Formula; Method; Formation energy [eV atom⁻¹]; experiment
cubic potassium hexafluorosilicate; SCAN; -3.4; formation enthalpy -2956 kJ/mol, or -3.404 eV/atom (298.15 K, National Bureau of Standards evaluated thermochemical data)